Calculated properties

corundum-type Ta2Mg4O9 by DFT-PBEsol (remark: the highest polar mode's) -> TO phonon wavenumber at the Brillouin zone centre 750 cm^-1
YAl2 in Fd-3m by vdW-DF-cx -> elastic stiffness c33 181 GPa, elastic stiffness c44 59.1 GPa, elastic stiffness c66 59.1 GPa
B2 CuSc by LAK -> unit-cell parameter a 3.282 Å [lab value: a = 3.256 Å (diffraction)]
BaY2CuO5 in Pnma by PBE0 (remark: of the electrons alone, at long wavelengths) -> refractive index n 2.04, optical anisotropy Δn 0.0508